compound & symmetry & case & measured & method & remark & result \\
\hline
MgCu2SiS2Se2 & C2 & As substituting for S, 1 in 8 & - & DFT (r2SCAN) & - & lattice parameter along the a axis 11.95 angstrom; length of lattice vector b 5.535 angstrom; c 5.542 angstrom; average distance from the dopant site to its 4 nearest neighbors 2.378 angstrom; change in cell volume per atom 1.109 % \\
HfV$_{3}$C$_{4}$ & R-3m, rhombohedral & neutral Hf-on-vanadium antisite defect (Hf$_{V}$) (site 1 of 2), 32 atoms per supercell & - & hybrid DFT (HSE06) & - & N(E) within ~0.4 eV of E$_{F}$ 0.294 states/eV per atom \\
TaPt6Ga & P4/mmm & neutral Ta vacancy, 32-atom cell & - & DFT (r2SCAN) & - & N(E) within ~0.4 eV of E$_{F}$ 0.506 states/eV per atom \\
TiIr$_{2}$Cu & P4/mmm, tetragonal & substitutional Pd impurity at the Cu site (Pd$_{Cu}$), 1 of 8 replaced & - & hybrid DFT (HSE06) & - & N(E) within ~0.4 eV of E$_{F}$ 0.594 states/eV per atom \\
rock-salt neptunium monotelluride & - & (110) face, film thickness 12.9 Å & - & DFT-PBEsol & - & work function φ 3.21 eV \\
LaRh$_{2}$B$_{2}$N & I4/mmm, tetragonal & substitutional O impurity at the N site (O$_{N}$), 1 of 5 replaced & - & DFT (r2SCAN) & - & substitution energy -1.60 eV \\
Ba$_{3}$Mg$_{4}$La & P4/mmm, tetragonal & - & - & DFT (r2SCAN) & - & lattice parameter along the a axis 4.261 angstrom; c 17.16 angstrom; ρ$_{calc}$ 3.455 g/cm³; average distance from each atom to its closest neighbor 3.643 angstrom; separation of the closest pair of atoms 3.447 angstrom \\
cerium tribromide & P6$_{3}$/m, hexagonal & (10-10) face, film thickness 13.8 Å & CeBr3 (P63/m): optical gap 3.6 eV (film, lowest absorption peak) & hybrid DFT (HSE06) & doubtful: the cells may be in different spin or electronic states, so their differences needn't come from the stated change & calculated electronic band gap 4.30 eV \\
Ba$_{2}$SrAg & Pnma, orthorhombic & (010) face, film thickness 11.1 Å & - & DFT (r2SCAN) & - & work function φ 2.33 eV \\
Rb$_{2}$NiS$_{2}$ & Immm, orthorhombic & - & - & MN12-SX & - & calculated largest E$_{g}$ near the Fermi energy 2.852 eV; calculated ε(lowest unoccupied) − ε(highest occupied) 2.852 eV \\
MgCd$_{2}$Zn$_{3}$S$_{6}$ & P3m1, trigonal & substitutional Se impurity at the S site (Se$_{S}$) (site 3 of 6), 1 of 24 replaced & - & PET-OMat-S (machine-learned potential) & - & substitution energy 0.29 eV \\
In$_{5}$Al & Fmmm, orthorhombic & neutral In vacancy (V$_{In}$) (10-fold site), In-rich case, periodic cell with 24 atoms & - & hybrid DFT (HSE06) & doubtful: it includes the strain energy of another functional's geometry & ΔE$_{f}$ 0.18 eV \\
Pd$_{6}$ZnBi & P4/mmm, tetragonal & neutral Zn vacancy (V$_{Zn}$), 32 atoms per supercell & - & DFT-PBEsol & - & N(E) within ~0.4 eV of E$_{F}$ 0.737 states/eV per atom \\
Mg$_{4}$Au$_{3}$Ga & P4/mmm, tetragonal & (110) face, film thickness 11.6 Å & - & DFT (r2SCAN) & - & surface formation energy 0.83 J m⁻² \\
Ti$_{10}$VSb$_{5}$ & C2, monoclinic & neutral Ti vacancy (Vac$_{Ti}$) (6-fold site), 32 atoms per supercell & - & DFT (r2SCAN) & - & average nearest-neighbor outward relaxation at the defect site -0.119 angstrom; largest atomic shift in the host crystal 0.197 angstrom \\
PdAg3 & P63/mmc & (0001) surface, 11.6 Å film & - & HISS & doubtful & work function φ 4.46 eV \\
YFeSi & P4/nmm, tetragonal & neutral Y vacancy (V$_{Y}$), 24 atoms per supercell & - & r2SCAN+rVV10 & - & N(E) within ~0.4 eV of E$_{F}$ 0.748 states/eV per atom \\
NbRu$_{3}$Al$_{2}$ & P4/mmm, tetragonal & substitutional Zn impurity at the Al site (Zn$_{Al}$), 1 of 8 replaced & - & DFT (r2SCAN) & - & N(E) within ~0.4 eV of E$_{F}$ 0.450 states/eV per atom \\
scheelite strontium tungsten oxide & I4$_{1}$/a, tetragonal & - & formation enthalpy -1639 kJ/mol, or -2.832 eV/atom (298 K, Barin's thermochemical tables) & DFT-PBEsol & - & heat of formation -2.71 eV atom⁻¹ \\
Sc$_{3}$GaCN & P-3m1, trigonal & substitutional Hf impurity at the Sc site (Hf$_{Sc}$) (next to 3 C), 1 of 18 replaced & - & DFT (r2SCAN) & - & lattice parameter along the a axis 3.252 angstrom; c 19.69 angstrom; average distance from the dopant site to its 3 nearest neighbors 2.138 angstrom; change in cell volume per atom 0.040 % \\
Au4Cu2Li2Zn & C2/m & - & - & DFT-PBEsol & - & atomic volume 14.5 Å^3/atom \\
YScSb$_{2}$ & - & film, in (001) orientation,, ~8 Å slab cut parallel to {110} of the cubic parent structure, with As occupying the outermost Sb sites & - & hybrid DFT (HSE06) & - & calculated electronic band gap 0.52 eV \\
Ba$_{3}$Ge$_{4}$ & Immm, orthorhombic & (010) face, film thickness 7.5 Å & - & hybrid DFT (HSE06) & - & work function φ 3.24 eV \\
Sr$_{2}$MnSi$_{2}$O$_{7}$ & P-42$_{1}$m, tetragonal & neutral O vacancy (V$_{O}$) (site 1 of 3), 48 atoms per supercell & - & DFT (r2SCAN) & - & average nearest-neighbor outward relaxation at the defect site -0.282 angstrom; largest atomic shift in the host crystal 0.321 angstrom \\